Computed values

[GGA-PBEsol] ordered Cd₀.₅Hg₀.₂₅Zn₀.₂₅Se in Cm, biaxially strained by -0.8% in the (001) plane (remark: doubtful: the gap is so narrow that the bands may be crossed or inverted): computed band gap = 0.12 eV
[PET-OMat-S (machine-learned potential)] BiCa₄Te₂I in I4/mmm (remark: without LO-TO splitting): top optical phonon = 169 cm⁻¹
[revTPSS] ZnCo₂ZrHf in Imm2, uniaxial [010] strain of +2.25%, laterally clamped: density of states within about 0.2 eV of the Fermi level = 0.901 states/eV per atom
[r²SCAN] AgBa₂LiBr₆ in R3: energy of formation = -2.02 eV per atom
[PET-MAD-S 1.6 (machine-learned potential)] ordered Cd₀.₂₅Zn₀.₇₅Se₀.₅Te₀.₅ in Pm, biaxially strained by -3.6% in the (010) plane: lowest optical phonon at the zone centre (negative if imaginary) = 38.51 cm⁻¹
[r²SCAN] epsilon-triiron nitride: density of states within about 0.2 eV of the Fermi level = 0.596 states/eV per atom, spin polarisation near the Fermi level = -25.92 %, largest spin moment on one atom = 2.454 μB [experiment: ordered moment 2 μB (powder, for Fe, SQUID magnetometry)]
[HSE] 2H-ScCuO2 in P63/mmc, +2% uniaxial strain along [0001]: computed smallest direct gap = 3.725 eV [experiment: unstrained ScCuO2 (3-layer polytype, R-3m): optical gap 3.88 eV (powder, UV-vis absorption spectra)]
[r²SCAN+D3(BJ)-ATM] HgLi₂SiSe₄ in I4̄2m: volume = 23.6 Å³ per atom